germanium disulfide in I-42d by HSE06 → formation energy per atom -0.38 eV atom⁻¹; vs measured: GeS2 (phase not stated): formation enthalpy = -125.4 kJ/mol (298 K)
AlBeCuO4 in Pnma by r2SCAN+U → theoretical density 4.58 g/cc, ΔE vs. competing phases 63 meV atom⁻¹
Zr3Co in Pnma by BEEF-vdW → V/N 20.2 Å^3/atom; vs measured: Zr3Co (Cmcm): volume = 19.83 Å³/atom (diffraction)
W2Ta2LaO11Cl2 in I4/mmm by r2SCAN+D4 → formation energy per atom -2.71 eV atom⁻¹
ReGaO5 in P212121 by r2SCAN → bulk modulus B0 22 GPa
In3Te2 in P-3m1, (0001) surface by RPBE → CO adsorption energy using the revised PBE functional of Hammer, Hansen and Nørskov -0.01 eV
Zn5ReZr6 in Cmmm by r2SCAN → total magnetic moment per atom 0.00 μB/atom
BiAlTeO6 in P312 by r2SCAN → theoretical density 6.81 g/cc, ΔE vs. competing phases -12 meV atom⁻¹, cohesive energy (E_coh) 4.63 eV atom⁻¹
Hf5As4 in P-3m1 by r2SCAN → V/N 20.4 Å^3/atom
silver indium telluride in I-42d, neutral vacancy on the In sublattice (V(In)), at the In-rich extreme by r2SCAN+rVV10 → ΔEf 2.75 eV
GaHgO2 in P2/m by r2SCANh → total magnetic moment per atom 0.00 μB/atom
GaCoPt2 in I4/mmm, (213) surface by r2SCAN → surface energy σ 1.79 J m-2
orthorhombic tin monosulfide in Pnma by rev-vdW-DF2 → total magnetic moment per atom 0.00 μB/atom
ZnHg4Sc2 in P4/mmm by PBEsol → shear modulus μ 25 GPa, Young modulus 66 GPa
Nd(NH2SO3)3·2H2O in P-1 by r2SCAN+D4 (remark: 4f moments left out) → total magnetic moment per atom 0.00 μB/atom
MgBi2O4 in P42/mbc by HSE06 → computed direct band gap 3.40 eV